Compound & Space group & System & Method & Remark & Volume [Å³ per atom] & lab value \\
\hline
TaHfInC & P$\bar{6}$m2 & - & HSE03 & - & 16.4 & - \\
AlB2N3 & Imm2 & at 4 GPa & BEEF-vdW & - & 7.3 & - \\
Rh5Zn & P4/mmm & +2.4% biaxial strain in the (001) plane & DFT-LDA & - & 13.4 & - \\
Ru$_2$ZnAl$_3$ & Cmmm & - & r²SCAN & - & 13.5 & - \\
Zn$_2$SnSeS$_3$ & Cm & - & SG4 & - & 22.5 & - \\
WCrMo & Fmm2 & - & HSE & - & 14.2 & - \\
barium peroxide & Cmcm & - & SevenNet-l3i5 (machine-learned potential) & - & 21.8 & BaO2 (I4/mmm): volume 16.52 Å³/atom (diffraction) \\
K$_2$Na$_2$OSe & P4mm & - & Hartree-Fock & - & 23.7 & - \\
FeRuRhGe & F$\bar{4}$3m & - & GGA-PBEsol & - & 13.1 & - \\
ScAlF$_6$ & R$\bar{3}$ & - & OFR2 & - & 12.6 & - \\
Sr$_2$Ni$_3$AuZn$_4$ & Amm2 & - & r2SCAN+rVV10 & - & 18.1 & - \\
VRuCoSi$_3$ & R3m & +2% biaxial strain parallel to (0001) & GGA-PBEsol & doubtful: two programs disagree under PBEsol & 14.0 & - \\
hexagonal diamond silicon & P6$_3$/mmc & - & GGA-PBEsol & - & 20.0 & Si (Fd-3m): volume 20.02 Å³/atom (298 K, diffraction) \\
KLi$_2$As & R3m & - & DFT-LDA & - & 23.9 & - \\
VMo & Cmmm & - & r²SCAN & - & 14.5 & - \\
Zn$_2$AlIn$_3$O$_8$ & R$\bar{3}$m & - & r²SCAN & - & 11.9 & - \\
Nb$_2$MoZn & P4/mmm & - & r2SCAN-L & - & 16.5 & - \\
NaCl-type gallium nitride & - & -1% strain applied along the [001] axis & GGA-PBEsol & - & 9.4 & unstrained GaN (P63mc): volume 11.52 Å³/atom (diffraction) \\
WC-type molybdenum phosphide & - & - & r2SCAN+rVV10 & - & 14.3 & volume 14.35 Å³/atom (diffraction) \\
BaTlO$_6$I & P312 & - & GGA-PBEsol & - & 16.6 & - \\
La$_4$CoIr$_3$Ge$_4$ & I$\bar{4}$2m & - & r²SCAN & - & 21.9 & - \\
CuAuSn & R$\bar{3}$m & - & HSE03 & - & 19.4 & - \\
MgY2GeN4 & I-42m & - & GGA-PBEsol & - & 14.9 & - \\
VNbWC$_3$ & I4mm & +1.5% strain applied along the [100] axis & r2SCAN+SOC & - & 10.4 & - \\